Calculated properties

- MnMgS₂ in Pmn2₁, orthorhombic: r²SCAN+rVV10 atomic volume 22.5 Å3/atom
- Li₂O₂ in P6̄m2, hexagonal: r²SCAN (remark: without LO-TO splitting) highest optical phonon frequency at Γ 828 cm^-1 [observed: Li2O2 (P63/mmc): highest zone-centre phonon = 790 cm⁻¹ (powder, Raman)]